First-principles data

OFR2 run on Au2Pd3Zr in Cmmm, biaxial ε∥ = -2%, (001) plane finished: average volume per atom = 16.0 A^3/atom
MACE-MPA-0 (machine-learned potential) run on CuHf3Zn2 in P4/mmm finished: average volume per atom = 17.5 A^3/atom
MS-PBEl run on Cs2TiBr6 (cesium hexabromotitanate) in Fm-3m finished: average volume per atom = 40.4 A^3/atom
PET-MAD-S 1.6 (machine-learned potential) run on Ru2SiW in P4/mmm finished: average volume per atom = 13.4 A^3/atom
optB86b-vdW run on In2Ni in I4/mcm finished: average volume per atom = 18.6 A^3/atom
MEAM (force field) run on face-centered cubic platinum finished: average volume per atom = 15.0 A^3/atom [expt.: volume 15.09 Å³/atom (diffraction)]
HSE run on ordered Ba0.5Sr0.5Fe2PAs in Amm2 finished: average volume per atom = 17.6 A^3/atom
LAK run on CaGe2Ru2 in I4/mmm finished: average volume per atom = 18.7 A^3/atom
GGA-PBEsol run on CuMgTiZn in F-43m finished: average volume per atom = 14.8 A^3/atom
r2SCAN-L run on CsCl-type ruthenium monoaluminide, under uniaxial strain of -3% in the [111] direction finished: average volume per atom = 13.2 A^3/atom [expt.: unstrained RuAl (Pm-3m): volume 13.39 Å³/atom (diffraction)]
r²SCAN run on Ruddlesden–Popper Sr3Ti2O7 in I4/mmm, -0.8% biaxial strain in the (001) plane finished: average volume per atom = 12.8 A^3/atom [expt.: unstrained Sr3Ti2O7 (I4/mmm): volume 12.92 Å³/atom (diffraction)]
AM05 run on YGaN2 in P-4m2 finished: average volume per atom = 14.7 A^3/atom
r2SCAN+rVV10 run on IrRuScZr in F-43m finished: average volume per atom = 16.8 A^3/atom
MACE-MPA-0 (machine-learned potential) run on CdCuInMgSe4 in Cm finished: average volume per atom = 27.0 A^3/atom
SevenNet-0 (machine-learned potential) run on LaMg2O6Ta in R-3 finished: average volume per atom = 13.1 A^3/atom
r²SCAN run on ordered Ca2PCl0.5I0.5 in R-3m finished: average volume per atom = 27.6 A^3/atom